Computed values

With PBEsol, we obtain for Nb3V2Te4 (C2/m) (remark: the magnetic order is undecided) a largest atomic magnetic moment of 0.49 μB, a saturation magnetization of 0.00 T, an abs((N_↑ − N_↓)/(N_↑ + N_↓)) at E_F of 0.00 % and an energy of the lowest non-ferromagnetic order relative to the ferromagnetic state of -2 meV per magnetic atom.
With r2SCAN+U, we obtain for BaNiTiO₄ (No. 1) a largest atomic magnetic moment of 1.67 μB, a saturation magnetization of 0.00 T and an energy of the lowest non-ferromagnetic order relative to the ferromagnetic state of -96 meV per magnetic atom.
With r2SCAN+rVV10, we obtain for Rb₂NiCr₂Te₄ (No. 69) a largest atomic magnetic moment of 3.52 μB, a saturation magnetization of 0.00 T and an energy of the lowest non-ferromagnetic order relative to the ferromagnetic state of -56 meV per magnetic atom.
Calculations on Hf₂NbFe (No. 164) with r²SCAN (remark: the magnetic order is undecided) yield a largest atomic magnetic moment of 2.55 μB.
With r2SCAN+U, we obtain for SrLa₂CoO₆ (No. 12) (remark: the magnetic order is undecided) a largest atomic magnetic moment of 2.59 μB, a saturation magnetization of 0.00 T, an abs((N_↑ − N_↓)/(N_↑ + N_↓)) at E_F of 0.00 % and an energy of the lowest non-ferromagnetic order relative to the ferromagnetic state of -3 meV per magnetic atom.
With r²SCAN, we obtain for Hf₂Ti₂Pd (No. 139) a largest atomic magnetic moment of 0.95 μB, a saturation magnetization of 0.00 T, an abs((N_↑ − N_↓)/(N_↑ + N_↓)) at E_F of 0.00 % and an energy of the lowest non-ferromagnetic order relative to the ferromagnetic state of -18 meV per magnetic atom.
Calculations on PrZn₃MnN₄ (No. 2) with r²SCAN (remark: 4f moments left out) yield a largest atomic magnetic moment of 2.86 μB, a saturation magnetization of 0.00 T and an energy of the lowest non-ferromagnetic order relative to the ferromagnetic state of -280 meV per magnetic atom.
With r2SCAN+U+rVV10, we obtain for Cr₄OF₁₄ (No. 12) a largest atomic magnetic moment of 1.71 μB, a saturation magnetization of 0.00 T and an energy of the lowest non-ferromagnetic order relative to the ferromagnetic state of -11 meV per magnetic atom.
With r²SCAN, we obtain for CaVSiO₅ (No. 14) a largest atomic magnetic moment of 0.73 μB, a saturation magnetization of 0.00 T and an energy of the lowest non-ferromagnetic order relative to the ferromagnetic state of -1 meV per magnetic atom.
Calculations on CrTiSe₂ (No. 164) with r²SCAN yield a largest atomic magnetic moment of 3.62 μB, a saturation magnetization of 0.00 T, an abs((N_↑ − N_↓)/(N_↑ + N_↓)) at E_F of 0.00 % and an energy of the lowest non-ferromagnetic order relative to the ferromagnetic state of -13 meV per magnetic atom.
Calculations on LuFe₁₀Ge₂ (No. 71) with r²SCAN yield a largest atomic magnetic moment of 2.91 μB, a saturation magnetization of 1.70 T, an abs((N_↑ − N_↓)/(N_↑ + N_↓)) at E_F of 39 % and an energy of the lowest non-ferromagnetic order relative to the ferromagnetic state of 176 meV per magnetic atom.
Calculations on NaFeO₃ (No. 12) with r²SCAN yield a largest atomic magnetic moment of 2.31 μB, a saturation magnetization of 0.00 T and an energy of the lowest non-ferromagnetic order relative to the ferromagnetic state of -90 meV per magnetic atom.
Calculations on Ba10Ir3O18(O2) (C2) with PBEsol yield a largest atomic magnetic moment of 1.02 μB, a saturation magnetization of 0.00 T and an energy of the lowest non-ferromagnetic order relative to the ferromagnetic state of -65 meV per magnetic atom.
Calculations on FeCoGe₂ (No. 160) with r²SCAN (remark: the magnetic order is undecided) yield a largest atomic magnetic moment of 3.05 μB, a saturation magnetization of 0.00 T, an abs((N_↑ − N_↓)/(N_↑ + N_↓)) at E_F of 0.00 % and an energy of the lowest non-ferromagnetic order relative to the ferromagnetic state of 0.0 meV per magnetic atom.
Calculations on V₃(PO₄)₂ (No. 212) with r2SCAN+U yield a largest atomic magnetic moment of 2.19 μB, a saturation magnetization of 0.00 T and an energy of the lowest non-ferromagnetic order relative to the ferromagnetic state of -199 meV per magnetic atom.
Calculations on Mn₃CoNi₂ (No. 12) with r²SCAN yield a largest atomic magnetic moment of 3.58 μB, a saturation magnetization of 0.94 T, an abs((N_↑ − N_↓)/(N_↑ + N_↓)) at E_F of 44 % and an energy of the lowest non-ferromagnetic order relative to the ferromagnetic state of -71 meV per magnetic atom.
With PBEsol, we obtain for B20-type MnGe a largest atomic magnetic moment of 1.92 μB, a saturation magnetization of 0.85 T, an abs((N_↑ − N_↓)/(N_↑ + N_↓)) at E_F of 18 % and an energy of the lowest non-ferromagnetic order relative to the ferromagnetic state of 33 meV per magnetic atom. In the lab, MnGe (P213) shows an ordered moment of 1.81 μB (B20, for Mn, neutron powder diffraction) and a saturation moment per atom of 0.95 μB (B20, in a saturating field, 5 K, approximate; field-induced technical saturation above about 13 T, helimagnet, magnetization curves).
Calculations on Ta₃CoB₄ (No. 59) with r²SCAN (remark: the magnetic order is undecided) yield a largest atomic magnetic moment of 1.31 μB, a saturation magnetization of 0.00 T, an abs((N_↑ − N_↓)/(N_↑ + N_↓)) at E_F of 0.00 % and an energy of the lowest non-ferromagnetic order relative to the ferromagnetic state of -3 meV per magnetic atom.
Calculations on LaCr₂As₃ (No. 194) with r2SCAN+rVV10 yield a largest atomic magnetic moment of 3.00 μB, a saturation magnetization of 0.00 T, an abs((N_↑ − N_↓)/(N_↑ + N_↓)) at E_F of 0.00 % and an energy of the lowest non-ferromagnetic order relative to the ferromagnetic state of -116.8 meV per magnetic atom.
Calculations on MnAl₂VSe₅ (No. 6) with r²SCAN yield a largest atomic magnetic moment of 4.33 μB, a saturation magnetization of 0.00 T and an energy of the lowest non-ferromagnetic order relative to the ferromagnetic state of -98 meV per magnetic atom.
Calculations on LiFeSe₂ (No. 33) with r2SCAN+rVV10 yield a largest atomic magnetic moment of 3.49 μB, a saturation magnetization of 0.00 T and an energy of the lowest non-ferromagnetic order relative to the ferromagnetic state of -451 meV per magnetic atom.
With r2SCAN+rVV10, we obtain for WAl₂As₄ (No. 1) (remark: the magnetic order is undecided) a largest atomic magnetic moment of 0.09 μB, a saturation magnetization of 0.00 T, an abs((N_↑ − N_↓)/(N_↑ + N_↓)) at E_F of 16 % and an energy of the lowest non-ferromagnetic order relative to the ferromagnetic state of 2 meV per magnetic atom.
With r²SCAN, we obtain for ReCoCu₂AuGe (No. 129) (remark: the magnetic order is undecided) a largest atomic magnetic moment of 1.16 μB, a saturation magnetization of 0.14 T, an abs((N_↑ − N_↓)/(N_↑ + N_↓)) at E_F of 0.00 % and an energy of the lowest non-ferromagnetic order relative to the ferromagnetic state of 1 meV per magnetic atom.
With r²SCAN, we obtain for Fe₄Al₉ (No. 139) a largest atomic magnetic moment of 1.01 μB, a saturation magnetization of 0.00 T, an abs((N_↑ − N_↓)/(N_↑ + N_↓)) at E_F of 0.00 % and an energy of the lowest non-ferromagnetic order relative to the ferromagnetic state of -19 meV per magnetic atom.